Simulation summary

Within r2SCAN+rVV10, triclinic Hg$_{2}$PuCl$_{8}$ (P-1) is found to have a volume of 27.4 Å³/atom.

rhombohedral SrZnO$_{2}$ (strontium zinc oxide) (R-3m) was studied in HSE06, where its theoretical band gap equals 3.87 eV. Experiment gives SrZnO2 (Pnma) a band gap of 3.95 eV (nanostructure, optical absorption edge).

Within r2SCAN, orthorhombic Sc$_{2}$Pd$_{5}$Ge (Pbam) is found to have a unscreened plasma energy of free electrons of 2.94 eV, a least unscreened plasma energy over polarisations of 2.68 eV, a lowest plasmon of 10.72 eV, a sunlight absorbed by an opaque piece of 46 %, a daylight through a 10 nm film of 20 % and a width of hyperbolic range of 0.00 eV.

Within r2SCAN, orthorhombic Sr$_{3}$Pt$_{3}$Al (Cmcm) is found to have a theoretical band gap of 0.00 eV.